Calculated properties

Calculations on C15b Cu5Zr with isotropic Eliashberg theory in r2SCAN yield a Tc (isotropic Migdal–Eliashberg) of 0.8 K.
With DFT-r2SCAN, we obtain for Pd8Ge2Si in C2/m an average volume per atom of 14.9 A^3/atom.
Calculations on ordered Sn0.875Ge0.125O2 in Immm with DFT-r2SCAN yield a density of 6.84 g/cm³, a formation energy ΔEcp relative to the most competing phases of 20 meV/atom and an atomization energy per atom of 4.85 eV/atom.
Calculations on CuCr2O4 in I41/amd with r2SCAN+U yield an average volume per atom of 10.2 A^3/atom. Experimentally, it has a volume of 10.10 Å³/atom (293 K, diffraction).